Simulation summary

With HSE06+D3(BJ), we obtain for a neutral Te vacancy (site 2 of 3) in SeTaTe3Zr (P3m1, #156) (24-site supercell) a density of states within about 0.4 eV of the Fermi level of 0.480 states/eV per atom. Calculations on neutral antisite Ta on the Ti sublattice (6-fold site) in Ti3TaC2 (titanium tantalum carbide) (P63/mmc, #194) (48-site supercell) with HISS yield a density of states within about 0.4 eV of the Fermi level of 0.442 states/eV per atom. Calculations on intermetallic ZrTaNb6 (Amm2, #38) with r²SCAN+SOC yield a density of states within about 0.4 eV of the Fermi level of 1.379 states/eV per atom. With GGA-PBEsol, we obtain for AlFe9Si6 (aluminum iron silicide) (Amm2, #38) (near pair) a density of states within about 0.4 eV of the Fermi level of 0.806 states/eV per atom, a spin polarisation near the Fermi level of -28.24 % and a largest spin moment on one atom of 1.731 μB. With r²SCAN+rVV10, we obtain for paramelaconite (Cu4O3) a density of states within about 0.4 eV of the Fermi level of 0.163 states/eV per atom, a spin polarisation near the Fermi level of -8.81 % and a largest spin moment on one atom of 0.627 μB. When it is measured, the ordered moment is 0.46 μB (for Cu, on Cu²⁺, the only magnetic site, by neutron diffraction, on a natural single crystal). Calculations on Ti2WMoS8 (titanium tungsten molybdenum sulfide) (Pmm2, #25) with HSE06+D3(BJ) yield a density of states within about 0.4 eV of the Fermi level of 0.321 states/eV per atom. With GGA-PBEsol, we obtain for a neutral vanadium vacancy in intermetallic V3Ir4Al8 (Pm-3m, #221) (30-site supercell) a density of states within about 0.4 eV of the Fermi level of 0.610 states/eV per atom, a spin polarisation near the Fermi level of 47.24 %, a net spin moment of the cell of 9.06 μB and a largest spin moment on one atom of 1.567 μB. With SG4, we obtain for neutral antisite Pt on the Ni sublattice (next to 1 Ge and 5 Si) in GeNi5PtSi5 (Pm, #6) (24-site supercell) a density of states within about 0.4 eV of the Fermi level of 0.272 states/eV per atom. With r²SCAN, we obtain for Sb replacing Te in 1T-PtTe2 (1 out of 18) a density of states within about 0.4 eV of the Fermi level of 0.337 states/eV per atom. With r²SCAN, we obtain for intermetallic TiTaRuAl5 (P4/mmm, #123) a density of states within about 0.4 eV of the Fermi level of 0.602 states/eV per atom. With BEEF-vdW, we obtain for Co substituting for Cr in Cr2Hf2C3 (P-1) (1 in 10) a density of states within about 0.4 eV of the Fermi level of 0.569 states/eV per atom. Calculations on intermetallic HfIrRhNi (Pmmm, #47) with optB88-vdW yield a density of states within about 0.4 eV of the Fermi level of 0.877 states/eV per atom. With r²SCAN+D3(BJ), we obtain for Be substituting for In (3-fold site) in In3Se4 (R-3m) (1 in 12) a density of states within about 0.4 eV of the Fermi level of 0.162 states/eV per atom. Calculations on Ag replacing Pt in intermetallic PtPdCuSn (I-4m2, #119) (1 out of 8) with optPBE-vdW yield a density of states within about 0.4 eV of the Fermi level of 0.407 states/eV per atom. Calculations on Ta replacing vanadium (next to 8 Mo and 6 V) in intermetallic VMo (Pmmn, #59) (25% Ta doping) with DFT-LDA yield a density of states within about 0.4 eV of the Fermi level of 0.797 states/eV per atom. With HSE, we obtain for Mo replacing Pt in Cu3Au-type Pt3Ti (1 out of 24) (remark: doubtful) a density of states within about 0.4 eV of the Fermi level of 0.309 states/eV per atom. With N12, we obtain for intermetallic VNi (Pmma, #51) a density of states within about 0.4 eV of the Fermi level of 1.271 states/eV per atom and a largest spin moment on one atom of 0.000 μB. Calculations on a neutral P vacancy in LaVNiP2 (lanthanum vanadium nickel phosphide) (I-4m2, #119) (25-site supercell) with r²SCAN yield a density of states within about 0.4 eV of the Fermi level of 0.536 states/eV per atom, a spin polarisation near the Fermi level of 22.47 %, a net spin moment of the cell of 10.45 μB and a largest spin moment on one atom of 2.024 μB. Calculations on Sc4Hf3TaN8 (scandium hafnium tantalum nitride) (R-3m, #166) with GGA-PBEsol yield a density of states within about 0.4 eV of the Fermi level of 0.246 states/eV per atom. With GGA-PBEsol, we obtain for CrPt5 (P-62m) a density of states within about 0.4 eV of the Fermi level of 1.320 states/eV per atom, a spin polarisation near the Fermi level of 43.47 % and a largest spin moment on one atom of 2.312 μB. Calculations on In substituting for Ge (next to 3 Ge and 1 Sn) in Sn3Ge2 (Cm) (1 in 12) with GGA-PBEsol yield a density of states within about 0.4 eV of the Fermi level of 0.155 states/eV per atom. With WC, we obtain for Be substituting for Al in Ta2AlC MAX phase (P63/mmc) (25% Be) a density of states within about 0.4 eV of the Fermi level of 0.359 states/eV per atom. Calculations on intermetallic SrAgAl6 (P4/mmm, #123) with DFT-LDA yield a density of states within about 0.4 eV of the Fermi level of 0.284 states/eV per atom. Calculations on Hg replacing In (site 3 of 3) in intermetallic Au4In5Sn3 (I-42m, #121) (20% Hg doping) with MS-B86bl yield a density of states within about 0.4 eV of the Fermi level of 0.318 states/eV per atom. Calculations on a neutral Ba vacancy in intermetallic BaMgPdZn (R3m, #160) (32-site supercell) with r²SCAN yield a density of states within about 0.4 eV of the Fermi level of 0.507 states/eV per atom. With r²SCAN, we obtain for Zn substituting for In (site 1 of 3) in RhIn6 (P4/mmm) (8.33% Zn) a density of states within about 0.4 eV of the Fermi level of 0.378 states/eV per atom. Calculations on Ti4Ni2P3 (titanium nickel phosphide) (Amm2, #38) with HISS yield a density of states within about 0.4 eV of the Fermi level of 0.336 states/eV per atom. With GGA-PBEsol, we obtain for Pt substituting for Cu (6-fold site) in LaCu7O12 (Im-3) (1 in 14) a density of states within about 0.4 eV of the Fermi level of 0.497 states/eV per atom. Calculations on Zn substituting for Co in ZrTaCoSi2 (I-4m2) (1 in 5) with GGA-PBEsol yield a density of states within about 0.4 eV of the Fermi level of 0.776 states/eV per atom, a spin polarisation near the Fermi level of -2.03 %, a net spin moment of the cell of 5.88 μB and a largest spin moment on one atom of 1.004 μB. With r²SCAN+rVV10, we obtain for In replacing Mg (7-fold site) in intermetallic Mg4PdZn2 (R-3m, #166) (1 out of 16) a density of states within about 0.4 eV of the Fermi level of 0.313 states/eV per atom. Calculations on intermetallic La13Zn2 (P-1, #2) with HSE12 yield a density of states within about 0.4 eV of the Fermi level of 1.006 states/eV per atom. Calculations on intermetallic BaCaPb4 (Pnma, #62) with r²SCAN+SOC yield a density of states within about 0.4 eV of the Fermi level of 0.469 states/eV per atom.